{"compound": "delta-Pd₂Al₃", "system": "+2% biaxial strain parallel to (11-20)", "method": "PBEsol", "remark": "without LO-TO splitting", "top optical phonon [cm⁻¹]": 328}
{"compound": "Ga4 O7 Sr1", "space_group": "C2/c, monoclinic", "method": "r2SCAN", "energy of formation [eV per atom]": -2.3}
{"compound": "Cu4 Pd1 Zr1", "space_group": "F-43m, cubic", "method": "r2SCAN", "volume [Å³ per atom]": 13}
{"compound": "Al3 Fe6 Si2 V1", "space_group": "Cmmm, orthorhombic", "system": "uniaxial [001] strain of +1.6%", "method": "HSE06", "density of states within about 0.4 eV of the Fermi level [states/eV per atom]": 0.297, "energy relative to the unstrained cell [meV/atom]": 3.366, "uniaxial stress, positive in tension [GPa]": 6.128}
{"compound": "Fr2Li3Cl5", "space_group": "C2/m", "method": "HSE06", "volume [Å³ per atom]": 28}
{"compound": "Ta2Nb2CN3", "space_group": "Pmm2", "method": "r2SCAN", "energy of formation [eV per atom]": -1.1}
{"compound": "Hf2CAl", "space_group": "R3m", "method": "MACE-MPA-0 (machine-learned potential)", "shear modulus (Hill average) [GPa]": 89.55, "Young's modulus (Hill average) [GPa]": 224.8, "elastic constant C11 [GPa]": 268.3, "elastic constant C12 [GPa]": 94.03, "elastic constant C13 [GPa]": 91.94, "elastic constant C33 [GPa]": 284.6}
{"compound": "Ba1 Mg1 O1 S1", "space_group": "P6₃mc, hexagonal", "method": "PBEsol+U+D4", "elastic Debye temperature [K]": 299.4}
{"compound": "Ag1 Al2 Pd1", "space_group": "Fm-3m, cubic", "method": "LDA", "lowest optical phonon at the zone centre (negative if imaginary) [cm⁻¹]": 112.1}
{"compound": "A15 V₃Ge", "space_group": "Pm-3n, cubic", "experiment": "volume 13.48 Å³/atom (diffraction)", "method": "HISS", "volume [Å³ per atom]": 13}
{"compound": "Ga2 In2 S3 Te1", "space_group": "Cm, monoclinic", "method": "r2SCAN+D3(BJ)", "mean electron mass [electron masses]": 0.19}
{"compound": "Co1 Cs1 S2", "space_group": "Immm, orthorhombic", "system": "-3.6% [001] uniaxial strain, lateral dimensions fixed", "method": "PBEsol", "remark": "without LO-TO splitting", "top optical phonon [cm⁻¹]": 427}
{"compound": "Cu1 Ga1 Hg2 S4", "space_group": "I-4, tetragonal", "method": "PET-OMAD-S (machine-learned potential)", "remark": "without LO-TO splitting", "top optical phonon [cm⁻¹]": 333}
{"compound": "In1 Ir4 Y1", "space_group": "F-43m, cubic", "method": "vdW-DF-cx", "remark": "doubtful: it includes the strain energy of another functional's geometry", "energy of formation [eV per atom]": -0.4}
{"compound": "V3CrB2", "space_group": "Fmm2", "method": "r2SCAN", "density [g/cm³]": 6.207, "mean distance to the nearest neighbour [Å]": 2.224, "lattice constant a [Å]": 4.363, "lattice constant b [Å]": 7.420, "lattice constant c [Å]": 7.485, "mean distance from Cr to its 15 nearest neighbours [Å]": 2.586}
{"compound": "chromium(IV) oxide", "space_group": "Fm-3m, cubic", "system": "constrained to the WO₂ lattice", "method": "PBEsol+DMFT", "largest lasting moment of a d shell in the paramagnet [μB]": 2.168, "largest instantaneous moment of a d shell [μB]": 2.483}
{"compound": "Ag1 Cu2 Ga1 O4", "space_group": "I-42m, tetragonal", "method": "vdW-DF-cx", "remark": "doubtful: it relaxed to a cell whose proportions differ from the given one's by over 8%", "density of states within about 0.2 eV of the Fermi level [states/eV per atom]": 0.683, "largest spin moment on one atom [μB]": 0.000}
{"compound": "Ga3 Ni1 Rh2 Zr3", "space_group": "P-62m, hexagonal", "method": "PET-OMat-S (machine-learned potential)", "elastic constant C44 [GPa]": 80.35, "Poisson's ratio (Hill average)": 0.325, "longitudinal speed of sound in a polycrystal [km/s]": 5.110, "transverse speed of sound in a polycrystal [km/s]": 2.605, "elastic Debye temperature [K]": 339.6}
{"compound": "Nb1 Ni1 Ta2", "space_group": "P4/mmm, tetragonal", "method": "vdW-DF3-opt1", "density of states within about 0.2 eV of the Fermi level [states/eV per atom]": 1.016, "mean Fermi velocity [10⁵ m/s]": 3.542}
{"compound": "Br2 Cl4 Rb2 Ti1", "space_group": "I4/mmm, tetragonal", "method": "B3PW91", "calculated band gap [eV]": 3.3}
{"compound": "Hf1 Ni1 Si4 Ti2", "space_group": "Pm, monoclinic", "method": "PBEsol", "lowest optical phonon at the zone centre (negative if imaginary) [cm⁻¹]": 93.46, "electron-phonon coupling constant λ": 0.519, "electrons' mean free path at 300 K [nm]": 2.672}
{"compound": "Cd2 O3 Sr1", "space_group": "P-3m1, trigonal", "method": "LAK", "energy of formation [eV per atom]": -1.9}
{"compound": "C2 Mo4 P1 Zn1", "space_group": "P-6m2, hexagonal", "method": "optB86b-vdW", "volume [Å³ per atom]": 13}
{"compound": "Cu1 Te4 Zn3", "space_group": "P-43m, cubic", "system": "(110) in-plane biaxial strain of +2%, no out-of-plane cell relaxation", "method": "HSE06", "energy relative to the unstrained cell [meV/atom]": 7.312, "mean in-plane stress, positive in tension [GPa]": 1.958}
{"compound": "Ca2LaTaO6", "space_group": "R-3", "system": "at 20 GPa", "method": "PBEsol", "lowest optical phonon at the zone centre (negative if imaginary) [cm⁻¹]": -52.32, "mean electronic relative permittivity": 4.597, "long-wavelength refractive index (mean over directions)": 2.144, "birefringence (extraordinary less ordinary index)": -0.053}
{"compound": "As1 In6 P4 Sb1", "space_group": "Cm, monoclinic", "system": "+1.5% biaxial strain parallel to (010)", "method": "PBEsol", "energy relative to the unstrained cell [meV/atom]": 4.366, "mean in-plane stress, positive in tension [GPa]": 1.688}
{"compound": "LaRhSn3", "space_group": "I4mm", "method": "r2SCAN+rVV10+SOC", "density of states within about 0.2 eV of the Fermi level [states/eV per atom]": 0.334}
{"compound": "In4 Sb1 Sn1", "space_group": "P4/mmm, tetragonal", "method": "MS-PBEl", "remark": "doubtful: it includes the strain energy of another functional's geometry", "energy of formation [eV per atom]": 0.0}
{"compound": "ordered In₀.₈Al₀.₂P", "space_group": "Imm2, orthorhombic", "method": "HSE03", "volume [Å³ per atom]": 25}
{"compound": "Ag1 Br1 Cl1", "space_group": "P2₁/m, monoclinic", "system": "uniaxial [010] strain of +2%", "method": "GFN1-xTB (tight binding)", "remark": "doubtful: it relaxed to a cell whose proportions differ from the given one's by over 8%", "density of states within about 0.2 eV of the Fermi level [states/eV per atom]": 0.790, "energy relative to the unstrained cell [meV/atom]": 1.785, "uniaxial stress, positive in tension [GPa]": 0.937}
{"compound": "Ca1 Si1 Zn1", "space_group": "Imma, orthorhombic", "method": "LDA", "density of states within about 0.2 eV of the Fermi level [states/eV per atom]": 0.342}
{"compound": "Ge1 Pd5", "space_group": "C2/m, monoclinic", "method": "r2SCAN+SOC", "calculated band gap [eV]": 0.0}